We ran DD-RSH-CAM with spin-orbit coupling on K2HfO3 [Pnma] and found that its calculated bandgap is 7.19 eV.

When CaY2O4 [Fd-3m] is calculated with HSE06, the calculated bandgap is 5.80 eV.

We ran DD-r²SCANH on Si2O(BO3)2 [P-3] and found that its calculated bandgap is 10.45 eV.

As measured, LaTe (Fm-3m) has a band gap of 0 eV (NaCl type, a metal, no gap). When rock salt LaTe is calculated with PBE, the calculated bandgap is 0.00 eV.

When PbAsO3Br [R-3] is calculated with HSE06+D3, the calculated bandgap is 3.53 eV.

When LaDyRu2Si2 [P4/nmm] is calculated with r2SCAN (remark: 4f levels left out), the calculated bandgap is 0.00 eV.

We ran HSE06 on BaLu2Te4 [Pnma] and found that its calculated bandgap is 1.33 eV.

When PtIrCl7F [C2] is calculated with HSE06, the calculated bandgap is 2.52 eV.

When Ba2ZnAs2 [Ibam] is calculated with r²SCAN+rVV10, the calculated bandgap is 0.88 eV.

We ran HSE06+D3 on CsAs4O6I [P6/mmm] and found that its calculated bandgap is 3.58 eV.

We ran HSE06 on LiLa2VO6 [R-3] and found that its calculated bandgap is 3.17 eV.

We ran r²SCAN+rVV10 on damiaoite (PtIn2) and found that its calculated bandgap is 0.00 eV.

We ran HSE06 on ZnAl2O(BO3)2 [R32] and found that its calculated bandgap is 6.00 eV.

We ran HSE06 on Y2PoO2 [I4/mmm] and found that its calculated bandgap is 1.21 eV.

Measurements on LiAsSe2 (Cc) find a band gap of 1.11 eV (powder). We ran HSE06 on LiAsSe2 [Cc] and found that its calculated bandgap is 1.12 eV.

When NaTlF4 [P4/mmm] is calculated with HSE06, the calculated bandgap is 3.95 eV.